First-principles data

| Crystal | Space group | Case | Method | Remark | Result | measured |
|---|---|---|---|---|---|---|
| LaNi3Cu2 intermetallic | P6/mmm | (0001) in-plane biaxial strain of +1.2% | r²SCAN | without LO-TO splitting | highest phonon wavenumber at q = 0 (without LO–TO splitting) 291 cm^-1 | - |
| TiRhCuAl intermetallic | F-43m | - | GGA-PBEsol | - | single-crystal elastic constant C44 94.20 GPa; direction-averaged Drude plasma frequency 3.773 eV; direction-averaged resistivity scaling figure of merit (ρ0λ) 10.63 10⁻¹⁶ Ω m²; Poisson's ratio (Voigt–Reuss–Hill average) 0.359; speed of sound (longitudinal, polycrystalline) 5.865 km s⁻¹; isotropic aggregate VS 2.747 km s⁻¹ | - |
| MoNi4 | I4/m | - | SevenNet-l3i5 (machine-learned potential) | - | cell volume per atom 11.7 Å^3/atom | volume 11.66 Å³/atom (diffraction) |
| HfWTi2C4 (hafnium tungsten titanium carbide) | Pmmm | - | optB88-vdW | doubtful: it includes the strain energy of another functional's geometry | E_form -0.78 eV/atom | - |